crystal & symmetry & method & remark & result & observed \\
\hline
corundum-type gallium oxide & - & PBE0 & - & calculated direct gap Eg^dir 5.61 eV; D_calc 6.47 g/cc; decomposition energy ΔEd (compound minus competing phases) 29 meV per atom & smallest direct gap = 5.3 eV (α (corundum)), density = 6.44 g/cm³ (corundum, calculated from unit cell) \\
Al2Mg4Li3 & P-3m1, No. 164 & r2SCAN & - & bulk modulus K 40 GPa & - \\
Zr5Te6 & P-3m1, No. 164 & r2SCAN+rVV10 & - & cell volume per atom 25.8 Å³/atom & - \\
Bi2YO4Cl & P4/mmm, No. 123 & HSE06 & - & calculated VBM–CBM gap 2.40 eV & band gap = 2.5 eV (powder, diffuse reflectance) \\
312 MAX phase Ti3GeC2 & - & r2SCAN+rVV10 & - & magnetization M 0.00 μB per atom & - \\
In6Ca4O13 & Iba2, No. 45 & HSE06 with spin-orbit coupling where it matters, over all directions & - & electron effective mass 0.36 m0 & - \\
Nb2ScO6 & P21/c, No. 14 & r2SCAN & the magnetic order is undecided & magnetization M 0.10 μB per atom & - \\
AlZn3CuS5 & P1, No. 1 & r2SCAN+rVV10 & - & cell volume per atom 18.9 Å³/atom & - \\